{"compound": "C1 Nb1 O1 V1", "space_group": "R3m", "method": "PET-OMAD-S (machine-learned potential)", "shear modulus (Hill average) [GPa]": 74.30, "Young's modulus (Hill average) [GPa]": 200.8, "elastic constant C11 [GPa]": 353.2, "elastic constant C12 [GPa]": 164.3, "elastic constant C13 [GPa]": 166.7, "elastic constant C33 [GPa]": 320.2}
{"compound": "Ag1 Se2 Tl1", "space_group": "R3m", "method": "PET-OMat-S (machine-learned potential)", "shear modulus (Hill average) [GPa]": 10.33, "Young's modulus (Hill average) [GPa]": 28.45, "energy relative to the P3m1 structure [meV/atom]": -2.84, "Poisson's ratio (Hill average)": 0.378, "longitudinal speed of sound in a polycrystal [km/s]": 2.857, "transverse speed of sound in a polycrystal [km/s]": 1.267}
{"compound": "Ge3 N8 Si2 Sn1", "space_group": "Pm", "method": "MACE-MPA-0 (machine-learned potential)", "shear modulus (Hill average) [GPa]": 60.68, "Young's modulus (Hill average) [GPa]": 162.3, "Poisson's ratio (Hill average)": 0.338, "Vickers hardness (empirical estimate) [GPa]": 9.162, "longitudinal speed of sound in a polycrystal [km/s]": 7.233, "transverse speed of sound in a polycrystal [km/s]": 3.580}
{"compound": "Mg5 S2 Se2 Te1", "space_group": "Imm2", "method": "SevenNet-l3i5 (machine-learned potential)", "shear modulus (Hill average) [GPa]": 17.59, "Young's modulus (Hill average) [GPa]": 46.65, "Poisson's ratio (Hill average)": 0.326, "longitudinal speed of sound in a polycrystal [km/s]": 4.811, "transverse speed of sound in a polycrystal [km/s]": 2.442, "elastic Debye temperature [K]": 273.2}
{"compound": "Ba1 O8 Sc2 Si2", "space_group": "P3̄c1", "method": "MACE-MPA-0 (machine-learned potential)", "shear modulus (Hill average) [GPa]": 24.87, "Young's modulus (Hill average) [GPa]": 66.31, "elastic constant C11 [GPa]": 100.7, "elastic constant C12 [GPa]": 44.44, "elastic constant C13 [GPa]": 50.21, "elastic constant C33 [GPa]": 104.8}
{"compound": "Ba1 Ca1 O6 Ti2", "space_group": "Pm", "method": "rigid-ion Morse (force field)", "remark": "doubtful", "shear modulus (Hill average) [GPa]": 86.86, "Young's modulus (Hill average) [GPa]": 222.4, "Poisson's ratio (Hill average)": 0.280, "longitudinal speed of sound in a polycrystal [km/s]": 7.499, "transverse speed of sound in a polycrystal [km/s]": 4.143, "elastic Debye temperature [K]": 598.5}
{"compound": "Hf3 N8 Si3", "space_group": "R3", "method": "MACE-MPA-0 (machine-learned potential)", "shear modulus (Hill average) [GPa]": 75.30, "Young's modulus (Hill average) [GPa]": 194.9, "elastic constant C11 [GPa]": 251.4, "elastic constant C12 [GPa]": 104.2, "elastic constant C13 [GPa]": 101.7, "elastic constant C33 [GPa]": 309.7}
{"compound": "In1 Li1 Te2", "space_group": "R3m", "method": "PET-OMat-S (machine-learned potential)", "shear modulus (Hill average) [GPa]": 3.38, "Young's modulus (Hill average) [GPa]": 9.61, "elastic constant C11 [GPa]": 38.34, "elastic constant C12 [GPa]": 25.23, "elastic constant C13 [GPa]": 10.79, "elastic constant C33 [GPa]": 24.66}
{"compound": "SiGe", "space_group": "P3m1", "method": "r2SCAN meta-GGA", "shear modulus (Hill average) [GPa]": 63.22, "Young's modulus (Hill average) [GPa]": 152.0, "elastic constant C11 [GPa]": 180.6, "elastic constant C12 [GPa]": 45.84, "elastic constant C13 [GPa]": 26.92}
{"compound": "InGaAlSb3", "space_group": "Pmm2", "method": "PET-OMat-S (machine-learned potential)", "shear modulus (Hill average) [GPa]": 22.94, "Young's modulus (Hill average) [GPa]": 58.22, "Poisson's ratio (Hill average)": 0.269, "Vickers hardness (empirical estimate) [GPa]": 3.465, "longitudinal speed of sound in a polycrystal [km/s]": 3.824, "transverse speed of sound in a polycrystal [km/s]": 2.150}
{"compound": "Bi2 Fe1 O6 Sn1", "space_group": "R3", "method": "SevenNet-0 (machine-learned potential)", "shear modulus (Hill average) [GPa]": 28.82, "Young's modulus (Hill average) [GPa]": 77.44, "elastic constant C11 [GPa]": 152.9, "elastic constant C12 [GPa]": 100.2, "elastic constant C13 [GPa]": 46.56, "elastic constant C33 [GPa]": 96.84}
{"compound": "B2 YZn", "space_group": "Pm3̄m", "method": "PET-OMAD-S (machine-learned potential)", "shear modulus (Hill average) [GPa]": 30.21, "Young's modulus (Hill average) [GPa]": 77.47, "elastic constant C11 [GPa]": 82.84, "elastic constant C12 [GPa]": 47.44, "elastic constant C44 [GPa]": 43.23, "Poisson's ratio (Hill average)": 0.282, "observed": "C11 99.7 GPa (single crystal, single-crystal measurement), C12 46.5 GPa (single crystal, single-crystal measurement), C44 47.3 GPa (single crystal, single-crystal measurement)"}
{"compound": "Si-III", "method": "GGA-PBE", "shear modulus (Hill average) [GPa]": 62.97, "Young's modulus (Hill average) [GPa]": 151.2, "energy relative to the Cmcm structure [meV/atom]": 66.86, "Poisson's ratio (Hill average)": 0.201, "Vickers hardness (empirical estimate) [GPa]": 9.509, "longitudinal speed of sound in a polycrystal [km/s]": 8.173, "observed": "Si (Fd-3m): shear modulus 63.7 GPa (300 K, sqrt(C44(C11-C12)/2) from single-crystal constants), Young's modulus 179 GPa (single crystal, 298 K, whisker), longitudinal speed of sound 8.95 km/s (298 K, isotropic average from elastic moduli); Si (cubic, Fd-3m): Poisson's ratio 0.28; Si (diamond, Fd-3m): Knoop hardness 1150 kgf/mm² (300 K)"}
{"compound": "CsInMoWO8", "space_group": "P3m1", "method": "GGA-PBE", "shear modulus (Hill average) [GPa]": 13.55, "Young's modulus (Hill average) [GPa]": 33.73, "elastic constant C11 [GPa]": 68.00, "elastic constant C12 [GPa]": 31.49, "elastic constant C13 [GPa]": 9.65}
{"compound": "Ga1 In1 O3", "space_group": "R3̄", "method": "MACE-MPA-0 (machine-learned potential)", "shear modulus (Hill average) [GPa]": 71.67, "Young's modulus (Hill average) [GPa]": 188.7, "elastic constant C11 [GPa]": 289.6, "elastic constant C12 [GPa]": 139.1, "elastic constant C13 [GPa]": 105.0, "elastic constant C33 [GPa]": 269.1}
{"compound": "WMo2N3", "space_group": "C2/m", "method": "PET-MAD-S 1.6 (machine-learned potential)", "shear modulus (Hill average) [GPa]": 174.4, "Young's modulus (Hill average) [GPa]": 440.8}
{"compound": "Nb3 Ta1", "space_group": "Fm3̄m", "method": "PET-OMat-S (machine-learned potential)", "shear modulus (Hill average) [GPa]": 10.82, "Young's modulus (Hill average) [GPa]": 31.80, "elastic constant C11 [GPa]": 221.1, "elastic constant C12 [GPa]": 147.7, "elastic constant C44 [GPa]": 3.21, "Poisson's ratio (Hill average)": 0.469}
{"compound": "Hf3 N8 Sn3", "space_group": "P6̄", "method": "r2SCAN meta-GGA", "shear modulus (Hill average) [GPa]": 24.37, "Young's modulus (Hill average) [GPa]": 68.74, "elastic constant C11 [GPa]": 142.1, "elastic constant C12 [GPa]": 123.2, "elastic constant C13 [GPa]": 94.12}
{"compound": "wurtzite BP", "space_group": "P6₃mc", "method": "DFT-LDA", "shear modulus (Hill average) [GPa]": 169.1, "Young's modulus (Hill average) [GPa]": 384.9, "energy relative to the P63/mmc structure [meV/atom]": -466.9, "Poisson's ratio (Hill average)": 0.138, "Vickers hardness (empirical estimate) [GPa]": 25.54, "observed": "BP (F-43m): shear modulus 136 GPa, Young's modulus 324 GPa, Poisson's ratio 0.19, Vickers hardness 28 GPa (polycrystal, load 10 N, Vickers microhardness)"}
{"compound": "ScInYGaN4", "space_group": "P2/m", "method": "GGA-PBEsol", "shear modulus (Hill average) [GPa]": 111.9, "Young's modulus (Hill average) [GPa]": 276.3}
{"compound": "In1 N7 Sc6", "space_group": "C2/m", "method": "MACE-MPA-0 (machine-learned potential)", "shear modulus (Hill average) [GPa]": 144.4, "Young's modulus (Hill average) [GPa]": 344.4}
{"compound": "Cr3 Ga2 Ta3", "space_group": "Pmm2", "method": "PET-OMat-S (machine-learned potential)", "shear modulus (Hill average) [GPa]": 83.17, "Young's modulus (Hill average) [GPa]": 215.2}
{"compound": "Hg1 Sr1", "space_group": "Pm3̄m", "method": "MACE-MPA-0 (machine-learned potential)", "shear modulus (Hill average) [GPa]": 16.51, "Young's modulus (Hill average) [GPa]": 41.08, "elastic constant C11 [GPa]": 45.63, "elastic constant C12 [GPa]": 17.32, "elastic constant C44 [GPa]": 18.30, "Poisson's ratio (Hill average)": 0.244}
{"compound": "Cd1 Mg2 O6 Zn3", "space_group": "Cm", "method": "MACE-MPA-0 (machine-learned potential)", "shear modulus (Hill average) [GPa]": 36.29, "Young's modulus (Hill average) [GPa]": 98.14}
{"compound": "Se2 Sn3 Te1", "space_group": "Immm", "method": "WC", "shear modulus (Hill average) [GPa]": 26.96, "Young's modulus (Hill average) [GPa]": 68.89, "Poisson's ratio (Hill average)": 0.278, "longitudinal speed of sound in a polycrystal [km/s]": 3.763, "transverse speed of sound in a polycrystal [km/s]": 2.088, "elastic Debye temperature [K]": 226.1}
{"compound": "antiperovskite Sc₃BPb", "method": "PET-OMAD-S (machine-learned potential)", "shear modulus (Hill average) [GPa]": 68.04, "Young's modulus (Hill average) [GPa]": 159.0, "elastic constant C11 [GPa]": 191.1, "elastic constant C12 [GPa]": 24.24, "elastic constant C44 [GPa]": 59.35, "Poisson's ratio (Hill average)": 0.168}
{"compound": "Sc4Al3N7", "space_group": "R3m", "method": "MACE-MPA-0 (machine-learned potential)", "shear modulus (Hill average) [GPa]": 141.1, "Young's modulus (Hill average) [GPa]": 348.7, "energy relative to the R-3m order with 29% unlike pairs [meV/atom]": -3.516, "Poisson's ratio (Hill average)": 0.235, "longitudinal speed of sound in a polycrystal [km/s]": 9.903, "transverse speed of sound in a polycrystal [km/s]": 5.825}
{"compound": "Ca1 O6 Sn2 Sr1", "space_group": "P4/mmm", "method": "SevenNet-0 (machine-learned potential)", "shear modulus (Hill average) [GPa]": 78.60, "Young's modulus (Hill average) [GPa]": 199.3, "elastic constant C11 [GPa]": 271.9, "elastic constant C12 [GPa]": 80.43, "elastic constant C13 [GPa]": 77.04, "elastic constant C33 [GPa]": 273.2}
{"compound": "HfIr3", "space_group": "Pm-3m", "method": "MACE-MPA-0 (machine-learned potential)", "shear modulus (Hill average) [GPa]": 152.5, "Young's modulus (Hill average) [GPa]": 385.2, "elastic constant C11 [GPa]": 410.1, "elastic constant C12 [GPa]": 201.2, "elastic constant C44 [GPa]": 196.5, "Poisson's ratio (Hill average)": 0.263}
{"compound": "Al3 Mn1", "space_group": "Pm3̄m", "method": "r2SCAN meta-GGA", "remark": "doubtful", "shear modulus (Hill average) [GPa]": 53.12, "Young's modulus (Hill average) [GPa]": 131.2, "elastic constant C11 [GPa]": 165.2, "elastic constant C12 [GPa]": 41.17, "elastic constant C44 [GPa]": 47.91, "Poisson's ratio (Hill average)": 0.235}
{"compound": "O2 Pb1 Sn1", "space_group": "P4mm", "method": "DFT-LDA", "shear modulus (Hill average) [GPa]": 23.22, "Young's modulus (Hill average) [GPa]": 59.50, "elastic constant C11 [GPa]": 97.33, "elastic constant C12 [GPa]": 84.49, "elastic constant C13 [GPa]": 25.43}
{"compound": "Al2PAs", "space_group": "P-4m2", "method": "GGA-PBE", "shear modulus (Hill average) [GPa]": 44.44, "Young's modulus (Hill average) [GPa]": 111.1, "elastic constant C11 [GPa]": 141.7, "elastic constant C12 [GPa]": 27.17, "elastic constant C13 [GPa]": 53.60}